Computed values

crystal & symmetry & case & theory & result & experiment \\
\hline
In2S3 (indium sulfide) & P63mc & - & r2SCAN+rVV10 & calculated direct gap Eg^dir 1.43 eV & In2S3 (β, I41/amd): smallest direct gap 2.0 eV (300 K, optical) \\
lead copper oxide PbCu2O2 & C2/c & temperature: 300, mass of: Pb, mass: 85.5 & Boltzmann equation in the hybrid HSE06, with Pb's mass set to 85.5 & relative coherence contribution to the lattice thermal conductivity at 300 K (BTE, HSE06, mass of one element modified) 5.47 %; four-phonon scattering fraction for heat-carrying phonons at 300 K (BTE, HSE06, one element's mass changed) 13.4 %; MFP above which phonons carry half of the heat at 300 K (HSE06 Boltzmann transport, mass of one element altered) 24.6 nm; a-axis lattice thermal conductivity at 300 K (BTE, HSE06, atomic mass of one element modified) 4.69 W/(m K); κph,b (300 K, HSE06 BTE, modified mass for one atomic species) 3.89 W/(m K); c-axis lattice thermal conductivity κl at T = 300 K from Boltzmann transport with the HSE06 hybrid functional and a modified mass for one element 3.42 W/(m K) & - \\
SrZnSbH & R-3m & - & HSE & calculated E_gap 0.90 eV & - \\
AgVP2Se6 & P1 & - & r2SCAN+rVV10 & mean atomic volume 23.5 Å^3/atom & AgVP2Se6 (C2): volume 23.35 Å³/atom (diffraction) \\